* L21 Ni2TiIn: DFT-PBEsol bulk modulus B0 167 GPa
* Ag16CuHg7Si8O32 (P2): DFT (r2SCAN) modulus of rigidity 20 GPa, Young's modulus of elasticity 55 GPa
* pyrite-type MgTe2 (Pa-3): DFT (r2SCAN) atomic volume 29.6 Å³ per atom [expt.: volume = 28.89 Å³/atom (diffraction)]
* CoTi7(CO3)16 (P-1): DFT (r2SCAN) formation energy -1.86 eV per atom
* Fe3Ga3Si2 (P-1), (010) facet: DFT (r2SCAN) surface energy 1.27 J/m²
* GeSi2O6 (C2): DD-r2SCANH with spin-orbit coupling calculated energy gap 9.32 eV
* Pd3In7 (Im-3m): DFT (r2SCAN) calculated energy gap 0.00 eV
* HfFe4Al8 (I4/mmm): DFT (r2SCAN) formation energy -0.35 eV per atom
* CaPdGa2 (Cmcm): r2SCAN+rVV10 crystallographic density Dx 6.37 g/cm3, energy above the lowest-energy combination of other phases 5 meV atom⁻¹, cohesive energy 3.89 eV per atom, DOS at the Fermi level 0.42 per eV per atom
* LaCuSn (P63/mmc): DFT (r2SCAN) modulus of rigidity 43 GPa, Young's modulus of elasticity 108 GPa
* KBaNi4P4 (P4/mmm): DFT (r2SCAN) magnetic moment 0.00 μB per atom
* Ba3CoN3 (P63/m), no spin: DFT (r2SCAN) atomic volume 21.8 Å³ per atom
* Mg7Ga (P-6m2): DFT (r2SCAN) modulus of rigidity 21 GPa, Young's modulus of elasticity 55 GPa
* InMo6Se4S4 (P1): r2SCAN+rVV10 modulus of rigidity 26 GPa, Young's modulus of elasticity 70 GPa
* V2SiO4 (Pnma): DFT (r2SCAN) bulk modulus B0 144 GPa
* KSi3As3 (Pbam): hybrid DFT (HSE06) calculated minimum vertical gap between the valence and conduction bands 2.08 eV, calculated band gap including spin-orbit coupling 2.04 eV
* YCuIn (P-62m), (11-21) surface: DFT (r2SCAN) (remark: on the YCu side of (11−21), C next to Cu, O to In and Y) r2SCAN energy of CO2 fragments coadsorbed on neighboring sites -2.43 eV
* Sc3Te (Cmcm), (001) facet: r2SCAN+rVV10 surface energy 1.23 J/m²
* Y5Re2O12 (C2/m): DFT (r2SCAN) bulk modulus B0 178 GPa
* MgPtF6 (R-3): DFT (r2SCAN) bulk modulus B0 37 GPa
* Th2Au2Sn (P4/mbm): DFT (r2SCAN) atomic volume 25.6 Å³ per atom
* La2Pd3Cd (Pnma), (210) facet: DFT (r2SCAN) surface energy 0.97 J/m²
* ordered AlSb0.5P0.5 (I-42d): DFT (r2SCAN) atomic volume 24.6 Å³ per atom
* Ba2RhAg (P63/mmc), (0001) surface: DFT (r2SCAN) (remark: on (0001), next to Ag, Ba and Rh) dissociation barrier of adsorbed N2 (r2SCAN) 2.28 eV, N2 dissociation barrier starting from the gas-phase molecule at the r2SCAN level 1.86 eV, r2SCAN transition-state energy for N2 dissociation 1.858 eV